When Fe2Mo4O15 (space group P-6, no. 174) is calculated with r2SCAN+U, the volume is 22.3 A^3/atom.
We ran PBE on NaO2 (space group P2_1/c, no. 14) and found that its volume is 14.1 A^3/atom. Measurements on NaO2 (Pnnm) find a volume of 13.53 Å³/atom (diffraction).
When Ca2BrCl3 (space group P4_2nm, no. 102) is calculated with r2SCAN+rVV10, the volume is 26.4 A^3/atom.
We ran r2SCAN on FeN (space group Pm-3m, no. 221) and found that its volume is 9.2 A^3/atom. In experiments on FeN (F-43m), the volume is 9.99 Å³/atom (diffraction).
When HfIrGe (space group P-62m, no. 189) is calculated with r2SCAN, the volume is 16.4 A^3/atom.
We ran PBEsol on Zr5Sn3C (space group P6_3/mcm, no. 193) and found that its volume is 19.6 A^3/atom. In experiments on Zr5Sn3C (P63/mcm), the volume is 19.82 Å³/atom (diffraction).
When TmCuAu6 (space group Fm-3m, no. 225) is calculated with r2SCAN, the volume is 17.8 A^3/atom.
We ran r2SCAN+rVV10 on KLiCu2Te2 (space group P-3m1, no. 164) and found that its volume is 22.7 A^3/atom.
When CH4SCl4 (space group P-1, no. 2) is calculated with r2SCAN+D4, the volume is 17.1 A^3/atom.
When LaBiOSe2 (space group P4/nmm, no. 129) is calculated with HSE06+D3, the volume is 23.9 A^3/atom.
We ran r2SCAN on Ti2Nb3Pt3B (space group P6_3/mcm, no. 193) and found that its volume is 15.4 A^3/atom.
We ran r2SCAN on CsLuZn3Te5 (space group R3m, no. 160) and found that its volume is 32.5 A^3/atom.
When LuAgS2 (space group I4_1md, no. 109) is calculated with HSE06, the volume is 21.3 A^3/atom.
We ran r2SCAN+rVV10 on PaOBr3 (space group C2/m) and found that its volume is 28.8 A^3/atom. In experiments on it, the volume is 27.98 Å³/atom (diffraction).
When WI3 (space group P6_3/mcm, no. 193) is calculated with r2SCAN+U+rVV10, the volume is 37.2 A^3/atom.
When Cs2WS4 (space group Pm, no. 6) is calculated with r2SCAN+rVV10, the volume is 33.6 A^3/atom. Experiment gives Cs2WS4 (Pnma) a volume of 33.20 Å³/atom (170 K, diffraction).
When RbNiAlF7 (space group P4mm, no. 99) is calculated with r2SCAN, the volume is 13.4 A^3/atom.
We ran r2SCAN on KBrF4 (space group I4/mcm, no. 140) and found that its volume is 17.5 A^3/atom. In experiments on it, the volume is 17.61 Å³/atom (diffraction).
We ran PBE on Cs2Au2Si (space group Fd-3m) and found that its volume is 35.5 A^3/atom.
We ran PBE on Cd3AsI3 (space group Cmc2_1, no. 36) and found that its volume is 39.9 A^3/atom.
When Ba4Mn2Nb2O11 (space group I4/mmm, no. 139) is calculated with r2SCAN+U, the volume is 14.7 A^3/atom.
We ran r2SCAN+rVV10 on AlPO4 (space group P-3, no. 147) and found that its volume is 24.5 A^3/atom. Measurements on AlPO4 (P3121) find a volume of 12.86 Å³/atom (diffraction).
We ran r2SCAN on GdMg3 (space group Fm-3m) and found that its volume is 24.7 A^3/atom. When it is measured, the volume is 24.41 Å³/atom (diffraction).
We ran r2SCAN+rVV10 on Cs3PdCl (space group R3c) and found that its volume is 48.8 A^3/atom.